[r2SCAN] monoclinic ordered Hf0.5Zr0.5O2 (Pc), -2.4% biaxial strain in the (001) plane: volume = 10.8 Å³ per atom
[PBEsol] tetragonal WSi2 (I4/mmm), -2% biaxial strain in the (001) plane: volume = 12.9 Å³ per atom; vs measured: unstrained WSi2 (I4/mmm): volume 13.48 Å³/atom (diffraction)
[LDA] rhombohedral calcium ruthenium zirconium oxide (CaRu2ZrO6) (R32), at 5 GPa (remark: doubtful): volume = 10.3 Å³ per atom
[rVV10] romarchite (SnO), -2% biaxial strain in the (001) plane: volume = 18.3 Å³ per atom; vs measured: unstrained SnO (P4/nmm): volume 17.48 Å³/atom (diffraction)
[PET-OMAD-S (machine-learned potential)] orthorhombic tungsten molybdenum sulfide (W2MoS9) (Cmmm), at 2 GPa: volume = 26.3 Å³ per atom
[MACE-MPA-0 (machine-learned potential)] orthorhombic ordered GaSb0.5As0.5 (Pmm2), +2% biaxial strain in the (001) plane: volume = 27.1 Å³ per atom
[MACE-MPA-0 (machine-learned potential)] cubic chromium silicide (Cr3Si) (Pm-3n): volume = 11.4 Å³ per atom; vs measured: volume 11.81 Å³/atom (diffraction)
[PET-OMat-S (machine-learned potential)] tetragonal Lu-Co-Al compound Lu2CoAl8 (P4/mmm), at 12 GPa: volume = 15.7 Å³ per atom
[PBE] tetragonal Co-Ga compound CoGa3 (P4_2/mnm), -1% uniaxial strain along [001]: volume = 15.9 Å³ per atom; vs measured: unstrained CoGa3 (P42/mnm): volume 15.60 Å³/atom (diffraction)
[PBEsol] trigonal B2 Ga1 N2 P1 (P3m1), at 8 GPa: volume = 9.3 Å³ per atom
[PBEsol] simple cubic Sb: volume = 28.7 Å³ per atom; vs measured: volume 31.55 Å³/atom (diffraction)
[PBEsol] orthorhombic C2 Ge1 Re4 Si1 Y2 (Amm2): volume = 15.6 Å³ per atom
[PBE] tetragonal Ag1 Cl6 Cs2 Sb1 (P4/mmm), at 6 GPa: volume = 27.3 Å³ per atom; vs measured: Ag1 Cl6 Cs2 Sb1 (Fm-3m) at ambient pressure: volume 30.32 Å³/atom (213 K, diffraction)
[PBEsol] tetragonal copper fluoride (CuF) (I4/mmm): volume = 11.6 Å³ per atom
[r2SCAN] monoclinic Ge2 Mg1 N4 Sn1 (Cm): volume = 13.4 Å³ per atom
[PET-OMAD-S (machine-learned potential)] rhombohedral ordered Sn0.1Si0.4Ge0.5 (R3m), +1.6% uniaxial strain along [0001]: volume = 22.8 Å³ per atom